Simulation summary

| compound | space group | method | remark | result | measured |
|---|---|---|---|---|---|
| Th-Pd-Sn compound ThPdSn | F-43m | DFT-HSE06 | - | calculated lowest direct bandgap 0.77 eV | - |
| nickel monohydride (NiH) | P6$_{3}$/mmc | DFT-r2SCAN | - | ΔH$_{f}$ 0.00 eV atom⁻¹ | NiH (Fm-3m): formation enthalpy -4.4 kJ/mol, or -0.0228 eV/atom |
| UNa2F6 | No. 147 | r2SCAN+U | the magnetic order is undecided | maximum local moment m$_{max}$ 1.68 Bohr magnetons; net magnetization 0.00 T; energy change from FM to the most stable non-FM ordering 0.0 meV per magnetic atom | - |
| B$_{8}$O$_{9}$S$_{3}$ | P1 | DFT-PBE | - | ΔH$_{f}$ -1.89 eV atom⁻¹ | - |
| LiCaC$_{2}$N | Cm | DFT-PBEsol | - | calculated lowest direct bandgap 2.41 eV | - |
| Ba-Mg-Pt-Ag compound BaMgPt$_{2}$Ag$_{2}$ | Cmmm | DFT-r2SCAN | - | ΔH$_{f}$ -0.46 eV atom⁻¹ | - |
| γ-trititanium pentaoxide | - | DFT-PBE | - | net magnetic moment μ 0.00 μB/atom | - |
| potassium thallium silver sulfide KTl$_{2}$Ag$_{3}$S$_{3}$ | P6$_{3}$/mmc | r2SCAN+rVV10 | - | ΔH$_{f}$ -0.45 eV atom⁻¹ | - |
| manganese titanium oxide Mn$_{3}$Ti$_{3}$O$_{8}$ | P2$_{1}$/c | r2SCAN+U | - | maximum local moment m$_{max}$ 4.19 Bohr magnetons; net magnetization 0.00 T; energy change from FM to the most stable non-FM ordering -43 meV per magnetic atom | - |
| chromium titanium oxide Cr$_{2}$TiO$_{8}$ | C2/m | r2SCAN+U | - | ΔH$_{f}$ -2.02 eV atom⁻¹ | - |
| thorium vanadium oxide ThV$_{2}$O$_{7}$ | R-3m | PBEsol, harmonic | - | PBEsol frequency of the lowest zone-center optical mode (imaginary given as negative) 36 cm^-1; ω$_{max}$(Γ) (PBEsol, no NAC) 971 cm^-1; lowest cell-doubling zone-boundary phonon frequency from PBEsol (imaginary frequencies given as negative) 12 cm^-1; PBEsol frequency of the most unstable phonon mode (negative, or 0 if no mode is unstable) 0 cm^-1; highest phonon frequency calculated with PBEsol 997 cm^-1; PBEsol mean phonon frequency ⟨ω⟩ 360 cm^-1 | - |
| Rb-Au compound Rb$_{4}$Au$_{5}$ | R-3m | DFT-PBEsol | - | atomic volume 31.6 Å³ per atom | - |
| manganese vanadium oxide Mn$_{5}$VO$_{8}$ | P-1 | r2SCAN+U | - | ρ$_{calc}$ 4.81 g/cm3; formation energy with respect to competing phases 15 meV atom⁻¹ | - |
| CaPdCl6 | P-31c | r2SCAN+rVV10 | - | net magnetic moment μ 0.00 μB/atom | - |
| NaCoF3 | P21/c | r2SCAN+U | - | maximum local moment m$_{max}$ 2.64 Bohr magnetons; net magnetization 0.00 T; energy change from FM to the most stable non-FM ordering -31 meV per magnetic atom | NaCoF3 (Pnma): ordered moment 2.89 μB (for Co, 4 K, powder neutron diffraction) |
| rubidium triiodide (RbI$_{3}$) | Pa-3 | r2SCAN+rVV10 | - | net magnetic moment μ 0.00 μB/atom | - |
| NiCo(CN2)2 | P-6m2 | r2SCAN+rVV10 | - | ρ$_{calc}$ 4.17 g/cm3; E$_{coh}$ 5.53 eV atom⁻¹ | - |
| strontium lead iron oxide SrPbFe$_{2}$O$_{5}$ | P4/mmm | DFT-r2SCAN | - | ΔH$_{f}$ -1.87 eV atom⁻¹ | - |
| LaV2B6 | Immm | DFT-r2SCAN | - | calculated E$_{g}$ 0.00 eV | - |
| BaSrI4 | P21/c | HSEsol | - | net magnetic moment μ 0.00 μB/atom | - |
| lutetium iron boride LuFeB$_{4}$ | Cmmm | DFT-r2SCAN | - | B$_{0}$ 208 GPa | - |
| tin tantalum sulfide SnTaS$_{2}$ | P6$_{3}$/mmc | DFT-PBE | - | B$_{0}$ 73 GPa | - |
| lithium uranium oxide LiU$_{3}$O$_{8}$ | Amm2 | DFT-r2SCAN | - | B$_{0}$ 171 GPa | - |
| Li$_{6}$TeS$_{2}$ | Immm | DFT-PBE | - | atomic volume 17.9 Å³ per atom | - |